Rb2Mn3SnF12 (space group R-3m) by PBE+U -> lattice constant a 7.648 Å, lattice constant c 19.94 Å
TiIrSi (space group Pnma), +2.4% strain applied along the [010] axis by PBEsol -> lattice constant a 6.160 Å, lattice constant b 3.937 Å, lattice constant c 7.135 Å, density 10.29 g/cm³, mean distance to the nearest neighbour 2.470 Å, shortest distance from Si to its first shell of neighbours 2.374 Å
CePtIn (space group P-62m), +0.5% isotropic strain within the (0001) plane by LDA -> lattice constant a 7.446 Å, lattice constant c 4.008 Å, density 11.65 g/cm³, mean distance to the nearest neighbour 2.853 Å, shortest distance from Pt to its first shell of neighbours 2.745 Å, longest distance from Pt to its first shell of neighbours 3.071 Å [lab value: unstrained CePtIn (P-62m): a = 7.653, c = 4.068 Å]
TaMn<sub>3</sub>Zn<sub>4</sub> (space group Cmmm), -0.75% isotropic strain within the (100) plane by PBEsol -> lattice constant a 7.318 Å, lattice constant b 10.85 Å, lattice constant c 2.704 Å, density 9.395 g/cm³, mean distance to the nearest neighbour 2.587 Å, shortest distance from Ta to its first shell of neighbours 2.586 Å
Au<sub>3</sub>Cu<sub>5</sub>Sb<sub>8</sub> (space group P-3m1), +1% isotropic strain within the (0001) plane by r2SCAN -> lattice constant a 4.322 Å, lattice constant c 20.89 Å, density 9.254 g/cm³, mean distance to the nearest neighbour 2.679 Å, shortest distance from Au to its first shell of neighbours 2.653 Å, longest distance from Au to its first shell of neighbours 2.889 Å
WReO<sub>6</sub> (space group P4/mmm), -0.75% isotropic strain within the (001) plane by PBE -> lattice constant a 5.333 Å, lattice constant c 3.803 Å, density 7.154 g/cm³, mean distance to the nearest neighbour 1.879 Å, shortest distance from W to its first shell of neighbours 1.901 Å, longest distance from W to its first shell of neighbours 1.906 Å
CsFe2SiAs (space group I4mm), +1% biaxial strain in the (001) plane by PBEsol -> lattice constant a 3.705 Å, lattice constant c 15.28 Å, density 5.505 g/cm³, mean distance to the nearest neighbour 2.541 Å, shortest distance from Cs to its first shell of neighbours 3.563 Å, longest distance from Cs to its first shell of neighbours 3.705 Å
ilmenite-type LiTaO3 (space group R-3) by PBE -> lattice constant a 5.258 Å, lattice constant c 14.48 Å, density 6.781 g/cm³, mean distance to the nearest neighbour 1.973 Å [lab value: LiTaO3 (R3c): density = 7.454 g/cm³]
MgZn<sub>2</sub>O<sub>3</sub> (space group I-4m2) by PBEsol -> lattice constant a 3.238 Å, lattice constant c 13.51 Å, density 4.762 g/cm³, mean distance to the nearest neighbour 1.970 Å, shortest distance from Zn to its first shell of neighbours 1.973 Å, longest distance from Zn to its first shell of neighbours 1.975 Å
Ba<sub>2</sub>MnPAs (space group Cmc2<sub>1</sub>) by PBE -> lattice constant a 4.488 Å, lattice constant b 16.75 Å, lattice constant c 8.047 Å
Hf<sub>2</sub>ZrTiO<sub>8</sub> (space group C2/m), -1.5% isotropic strain within the (001) plane by PBE -> lattice constant a 9.456 Å, lattice constant b 6.260 Å, lattice constant c 4.913 Å, density 7.126 g/cm³, mean distance to the nearest neighbour 2.019 Å, shortest distance from Hf to its first shell of neighbours 2.055 Å
In2AlAs3 (space group P3m1), -2.4% uniaxial strain along [11-20] by PBEsol -> lattice constant a 4.206 Å, lattice constant c 10.35 Å, density 5.130 g/cm³, mean distance to the nearest neighbour 2.529 Å, shortest distance from In to its first shell of neighbours 2.588 Å, longest distance from In to its first shell of neighbours 2.636 Å
CuSnO2 (space group P4mm), +3% uniaxial strain along [001] by PBE+D3(BJ) -> lattice constant a 3.846 Å, density 5.752 g/cm³, mean distance to the nearest neighbour 2.031 Å, shortest distance from Cu to its first shell of neighbours 1.957 Å, longest distance from Cu to its first shell of neighbours 1.957 Å, mean transverse strain -0.331 %
Fe2Cu2InAl (space group P-6m2), at 5 GPa by PBE -> lattice constant a 4.233 Å, lattice constant c 5.212 Å, density 7.815 g/cm³, mean distance to the nearest neighbour 2.427 Å, shortest distance from In to its first shell of neighbours 2.444 Å, longest distance from In to its first shell of neighbours 2.821 Å
TiTaC<sub>2</sub> (space group P2/m), -1.5% strain applied along the [001] axis by r2SCAN -> lattice constant a 5.410 Å, lattice constant b 3.128 Å, lattice constant c 7.516 Å, density 9.901 g/cm³, mean distance to the nearest neighbour 2.171 Å, shortest distance from Ti to its first shell of neighbours 2.157 Å
Sc<sub>3</sub>CdB (space group Pm-3m), 6 GPa by r2SCAN -> lattice constant a 4.600 Å, density 4.403 g/cm³, mean distance to the nearest neighbour 2.491 Å, mean distance from the Cd site to its 12 nearest neighbours 3.253 Å
HfTaTi<sub>2</sub>Si<sub>4</sub> (space group Pmmm), 6 GPa by PBEsol -> lattice constant a 3.580 Å, lattice constant b 4.333 Å, lattice constant c 7.543 Å, density 8.056 g/cm³, mean distance to the nearest neighbour 2.587 Å, shortest distance from Ta to its first shell of neighbours 2.601 Å
Ru<sub>2</sub>RhPt (space group P3m1) by PBEsol -> lattice constant a 2.704 Å, lattice constant c 17.46 Å, density 15.03 g/cm³, mean distance to the nearest neighbour 2.644 Å, shortest distance from Ru to its first shell of neighbours 2.593 Å, longest distance from Ru to its first shell of neighbours 2.735 Å
Nb<sub>6</sub>WC<sub>2</sub>N<sub>5</sub> (space group P3m1), +0.5% isotropic strain within the (0001) plane by PBEsol -> lattice constant a 2.961 Å, lattice constant c 19.92 Å, density 9.172 g/cm³, mean distance to the nearest neighbour 2.201 Å, shortest distance from Nb to its first shell of neighbours 2.194 Å, longest distance from Nb to its first shell of neighbours 2.303 Å
Ba<sub>2</sub>SbTaO<sub>6</sub> (space group P4/mmm) by r2SCAN -> lattice constant a 4.203 Å, lattice constant c 8.536 Å, density 7.414 g/cm³, mean distance to the nearest neighbour 2.230 Å
La<sub>2</sub>NiZnS<sub>6</sub> (space group R-3), +1% isotropic strain within the (0001) plane by PBE -> lattice constant a 6.987 Å, lattice constant c 14.31 Å, density 4.893 g/cm³, mean distance to the nearest neighbour 2.460 Å, shortest distance from Ni to its first shell of neighbours 2.331 Å, longest distance from Ni to its first shell of neighbours 2.331 Å
CuMnSb (space group I-4m2), +2.25% isotropic strain within the (110) plane by PBEsol -> lattice constant a 4.233 Å, lattice constant c 6.072 Å, density 7.341 g/cm³, mean distance to the nearest neighbour 2.605 Å, shortest distance from Cu to its first shell of neighbours 2.605 Å, longest distance from Cu to its first shell of neighbours 2.605 Å
MoReS<sub>2</sub>Se<sub>2</sub>, nanosheet, +4.5% in-plane uniaxial strain perpendicular to the shortest lattice vector by PBEsol -> lattice constant a 3.118 Å, lattice constant b 5.798 Å, mean distance to the nearest neighbour 2.427 Å, height between the outermost atoms 3.380 Å, shortest distance from S to its first shell of neighbours 2.373 Å, longest distance from S to its first shell of neighbours 2.492 Å
SrSn<sub>2</sub>As<sub>2</sub> (space group R-3m) by PBEsol -> lattice constant a 4.219 Å, lattice constant c 26.39 Å, density 5.814 g/cm³, mean distance to the nearest neighbour 2.853 Å, shortest distance from Sn to its first shell of neighbours 2.787 Å, longest distance from Sn to its first shell of neighbours 2.787 Å [lab value: a = 4.204, c = 26.728 Å (quoted from the structure determination of Asbrand et al.)]
In<sub>5</sub>Al<sub>3</sub>N<sub>4</sub>P<sub>4</sub> (space group P3m1), +1% isotropic strain within the (0001) plane by PBE -> lattice constant a 3.784 Å, lattice constant c 24.61 Å, density 4.544 g/cm³, mean distance to the nearest neighbour 2.224 Å, shortest distance from In to its first shell of neighbours 2.178 Å, longest distance from In to its first shell of neighbours 2.472 Å
La2MoN2O2 (space group P-6m2), at 5 GPa by PBE -> lattice constant a 3.484 Å, lattice constant c 9.905 Å, density 6.917 g/cm³, mean distance to the nearest neighbour 2.214 Å, shortest distance from O to its first shell of neighbours 2.076 Å, longest distance from O to its first shell of neighbours 2.076 Å
SrPbTi<sub>2</sub>O<sub>6</sub> (space group Fm-3m), -1.5% strain applied along the [111] axis by PBE -> lattice constant a 7.892 Å, density 6.577 g/cm³, mean distance to the nearest neighbour 2.133 Å, shortest distance from O to its first shell of neighbours 1.973 Å, longest distance from O to its first shell of neighbours 1.973 Å, mean transverse strain 0.381 %
Ba<sub>3</sub>ScCoO<sub>6</sub> (space group R-3c) by PBE+U -> lattice constant a 10.22 Å, lattice constant c 11.04 Å
W<sub>2</sub>Mo<sub>2</sub>S<sub>3</sub>Se<sub>5</sub> (space group Cm), -1% isotropic strain within the (100) plane by r2SCAN+D3(BJ) -> lattice constant a 26.29 Å, lattice constant b 3.218 Å, lattice constant c 5.573 Å, density 7.573 g/cm³, mean distance to the nearest neighbour 2.449 Å, shortest distance from S to its first shell of neighbours 2.396 Å
In<sub>8</sub>P<sub>7</sub>As (space group Fmm2), -1% isotropic strain within the (001) plane by PBEsol -> lattice constant a 8.270 Å, lattice constant b 16.54 Å, lattice constant c 11.94 Å, density 4.922 g/cm³, mean distance to the nearest neighbour 2.543 Å, shortest distance from In to its first shell of neighbours 2.537 Å
PdPtCo<sub>2</sub>O<sub>4</sub> (space group P2/m), +0.75% isotropic strain within the (010) plane by PBE -> lattice constant a 4.995 Å, lattice constant b 2.835 Å, lattice constant c 6.232 Å, density 9.442 g/cm³, mean distance to the nearest neighbour 1.943 Å, shortest distance from Pd to its first shell of neighbours 2.034 Å
AlB<sub>3</sub>N<sub>3</sub>As (space group P3m1) by r2SCAN+D3(BJ) -> lattice constant a 2.666 Å, lattice constant c 14.31 Å, density 3.325 g/cm³, mean distance to the nearest neighbour 1.755 Å, shortest distance from As to its first shell of neighbours 2.177 Å, longest distance from As to its first shell of neighbours 2.177 Å